DFT results

crystal & symmetry & expt. & method & result \\
\hline
double perovskite strontium yttrium tantalate & - & - & revPBE+D3 & unit cell dimension a 5.809 Å; unit-cell parameter b 5.892 Å; unit-cell edge length c 10.078 Å; interaxial angle β 125.01 deg \\
Ba2TbNbO6 & I4/m & a = 5.984, c = 8.482 Å (diffraction) & PBE0 & unit cell dimension a 5.961 Å; unit-cell edge length c 8.497 Å \\